Crystal, Space group, System, Functional, Remark, Result, measured
KFeSSe, Cc, (001) plane strained biaxially by +1.2%, MACE-MPA-0 (machine-learned potential), not the ground state, "total energy per atom referenced to zero strain 0.776 meV atom⁻¹; average in-plane normal stress (+ tensile, − compressive) 0.392 GPa", -
Cs₄CrPtF₁₂, R3̄m, -, r2SCAN meta-GGA, -, magnetization M 0.11 μ_B/atom, -
ruthenium dioxide, P4₂/mnm, -, DFT-LDA, -, average DOS within approximately ±0.2 eV of the Fermi level 0.545 states/eV per atom, -
B2 TiRh, Pm-3m, -, r2SCAN meta-GGA, -, average DOS within approximately ±0.2 eV of the Fermi level 1.365 states/eV per atom; mean carrier speed at the Fermi energy 3.600 10⁵ m/s, -
WCo3PtNi3, P-4m2, "+2% uniaxial strain along [110], other dimensions held", r2SCAN meta-GGA, -, magnetization M 0.61 μ_B/atom, -
TaW₂MoN₄, P3̄m1, (0001) plane strained biaxially by -2.4%, r2SCAN meta-GGA, -, a-axis length 2.791 angstrom; unit cell dimension c 11.74 angstrom; mass density 14.69 g/cm^3; average distance from each atom to its closest neighbor 2.172 angstrom; shortest N–neighbor distance in the first coordination shell 2.160 angstrom; distance from N to its farthest first-shell neighbor 2.198 angstrom, -
tetragonal sodium niobate, P4/mbm, (100) plane strained biaxially by +0.5%, PET-OMAD-S+D3(BJ) (machine-learned potential), -, atomic volume 11.7 Å³ per atom, unstrained NaNbO3 (Pbcm): volume = 11.89 Å³/atom (diffraction)
SnMoS2Se2, P-6m2, "+3% biaxial strain in the (0001) plane, other dimensions held", rev-vdW-DF2, -, calculated bandgap 0.00 eV, -
BiSb3SeTe5, Imm2, +1.5% biaxial strain in the (001) plane, vdW-DF-cx, -, calculated bandgap 0.00 eV, -
MoRuSe2Te2, P2/m, at 2 GPa, DFT-LDA, -, average DOS within approximately ±0.2 eV of the Fermi level 0.449 states/eV per atom, -
AuAg, Pm-3m, -, EAM (force field), -, energy relative to the CuPt-type phase 71.39 meV atom⁻¹, -
TaNbMoP₃, P3m1, -, GGA-PBEsol, -, atomic volume 15.0 Å³ per atom, -
SnPtS₄, P3̄m1, -, PBE+D3(BJ), -, mass density 6.091 g/cm^3; average distance from each atom to its closest neighbor 2.485 angstrom; a-axis length 3.614 angstrom; unit cell dimension c 10.65 angstrom; average S-site bond length (3 nearest neighbors) 2.485 angstrom, -
TaNbN2, Pmm2, -, PET-OMat-S (machine-learned potential), -, B_0 331 GPa, -
InGa3As4, P-43m, +2.4% biaxial strain in the (001) plane, GGA-PBEsol, -, calculated bandgap 0.00 eV, "In0.25Ga0.75As (alloy, F-43m): band gap = 1.18 eV (film, strained on GaAs, optical measurement)"
TaNbSi₂, R3̄m, at p = 4 GPa, WC, -, average DOS within approximately ±0.2 eV of the Fermi level 0.630 states/eV per atom; mean carrier speed at the Fermi energy 5.050 10⁵ m/s, -